First-principles data

Compound; Symmetry; Case; Theory; Remark; Result; measured
Hf1 O8 Zr3; Amm2, No. 38; -; r2SCAN0; -; "calculated max. energy gap near E_F 6.938 eV; calculated occupied-unoccupied gap 6.938 eV"; -
Bi1 In1 Se3; R3m, No. 160; free-standing 2D crystal, 1 layer; DFT (LDA); -; directionally averaged hole effective mass (harmonic mean) 0.422 m0; -
Ge1 S1 Sn1 Te1; R3m, No. 160; -; DFT-PBE; -; "stiffness matrix element C13 19.78 GPa; stiffness matrix element C33 33.17 GPa; stiffness matrix element C44 22.76 GPa; Poisson's ratio (Voigt–Reuss–Hill average) 0.237"; -
Pt4Se5Te3; P3m1; Bi substituting for Se (site 3 of 5), 6.67% Bi; PBE+D3(BJ); -; average DOS within approximately ±0.4 eV of the Fermi level 0.318 states/eV per atom; -
Mo3SSe4Te; Cm; sheet, 2 layers; PBE+D3(BJ); doubtful; E_vac − E_CBM 4.42 eV; -
O2 Si1; Pna2_1, No. 33; (010) facet, 14.2 Å film; SCAN; -; calculated band-gap energy 4.15 eV; bulk O2 Si1 (phase not stated): band gap = 9.0 eV (300 K)
MnP-type PdSi; Pnma, No. 62; -; DFT-PBEsol; doubtful: it includes the strain energy of another functional's geometry; formation energy -0.61 eV atom⁻¹; formation enthalpy = -57.8 kJ/mol
As1 Bi1 Ni2; P-6m2, No. 187; -; DFT-PBEsol; -; "stiffness matrix element C13 106.5 GPa; stiffness matrix element C33 148.4 GPa; stiffness matrix element C44 40.63 GPa; Poisson's ratio (Voigt–Reuss–Hill average) 0.374; polycrystalline longitudinal elastic wave velocity v_l 4.083 km s⁻¹; polycrystalline transverse sound velocity 1.830 km s⁻¹"; -
Sr2ZrTiO6; I4/m; (100) surface, 8.4 Å film; PBE+U; doubtful: it includes the strain energy of another functional's geometry; surface energy σ 1.13 J/m2; -
In1 Li1 O2; R-3m, No. 166; substitutional arsenic impurity at the oxygen site, 1 in 14; DFT-PBEsol; -; "length of lattice vector a 3.237 angstrom; unit-cell edge length c 15.41 angstrom; mean dopant-site bond length (CN = 6) 2.609 angstrom; volumetric strain based on volume per atom 7.080 %"; -
Cu1 I1; P3m1, No. 156; free-standing 2D crystal, 2 layers; DFT-HSE06; -; E_vac − E_CBM 2.39 eV; Cu1 I1 (F-43m): electron affinity = 3 eV
RuIr; R-3m; (11-20) surface, 5.4 Å film; DFT-PBEsol; -; average DOS within approximately ±0.2 eV of the Fermi level 1.266 states/eV per atom; -
C15 TaCo2; -; -; DFT (LDA); -; "average DOS within approximately ±0.4 eV of the Fermi level 1.472 states/eV per atom; largest local magnetic moment (spin contribution) 0.001 μB"; -
γ-MoC; -; neutral molybdenum vacancy defect, 36-atom cell, Mo-rich; r2SCAN+rVV10+SOC; doubtful: it includes the strain energy of another functional's geometry; formation enthalpy 6.27 eV; -
S1 Se1 Zr1; -; free-standing 2D crystal; r2SCAN+rVV10; doubtful; IP 6.13 eV; -
Li2 Nb1 O6 Ta1; R-3, No. 148; -; SevenNet-l3i5 (machine-learned potential); -; "shear modulus (VRH average) 85.05 GPa; Young's modulus (Voigt–Reuss–Hill average) 211.6 GPa; stiffness matrix element C11 244.7 GPa; stiffness matrix element C12 58.94 GPa; stiffness matrix element C13 97.71 GPa; stiffness matrix element C33 244.4 GPa"; -
In1 Sb1 Se3; R3m, No. 160; free-standing 2D crystal, 2 layers; DFT-HSE06; -; calculated band-gap energy 0.76 eV; bulk In1 Sb1 Se3 (α, orthorhombic): band gap = 1.1 eV
Hf2 S6 Zr1; C2/m, No. 12; -; PBE+D3(BJ); -; mean interlayer d-spacing 5.741 angstrom; -
Ga2 In1 N6 Sc1 Y2; Cm, No. 8; -; DFT-PBEsol; -; electron effective mass m* 0.19 m0; -
Au1 Pd1 Sn2; P-3m1, No. 164; (11-20) facet, 8.3 Å film; MACE-MPA-0 (machine-learned potential); -; surface energy σ 0.69 J/m2; -
CuP2; P21/c; -; DFT-PBE; doubtful: it includes the strain energy of another functional's geometry; formation energy -0.14 eV atom⁻¹; formation enthalpy = -29 kcal/mol (298 K)
Ge7 Pb1; P3m1, No. 156; neutral germanium vacancy defect (site 2 of 7), 32-atom cell, Pb-rich; DFT-PBEsol; -; formation enthalpy 1.95 eV; -
Al1 Ga1 O3; R3c, No. 161; substitutional lead impurity at the aluminum site, 1 in 8; DFT-PBEsol; -; "net spin magnetisation per cell 0.926 μB; largest local magnetic moment (spin contribution) 0.250 μB"; -
PbFCl-type SrFBr; -; (100) facet, 8.4 Å film; revPBE; -; IP 5.87 eV; -
NaCl-type RbBr; -; (110) facet, 14.9 Å film; DFT-r2SCAN; -; E_vac − E_CBM 1.26 eV; -
Cd4 Hg1 Se2 Te3; Imm2, No. 44; -; DFT-PBEsol; -; formation energy -0.38 eV atom⁻¹; -
Bi2 Pd1; I4/mmm, No. 139; (100) facet, 5.0 Å film; RPBE; -; calculated band-gap energy 0.00 eV; bulk Bi2 Pd1 (I4/mmm): band gap = 0 eV (a metal, no gap)
Al1 C1 In1 O1; P3m1, No. 156; (11-20) facet, 5.1 Å film; DFT-PBEsol; -; average DOS within approximately ±0.2 eV of the Fermi level 0.327 states/eV per atom; -
zinc-blende SiC; -; substitutional nitrogen impurity at the carbon site, 1 in 16; DFT-PBE; -; "length of lattice vector a 4.376 angstrom; mean dopant-site bond length (CN = 4) 1.923 angstrom; volumetric strain based on volume per atom -0.822 %"; -
Al1 Ga1 O6 Sc2; R3, No. 146; -; RPBE; doubtful; electron effective mass m* 0.82 m0; -
O6 Sn1 Sr2 Ti1; P4/mmm, No. 123; -; PBE0; -; calculated band-gap energy 4.95 eV; -
Al2 Ir1 Rh1 Ru2 Ti2; I4mm, No. 107; -; DFT-r2SCAN; -; calculated band-gap energy 0.00 eV; -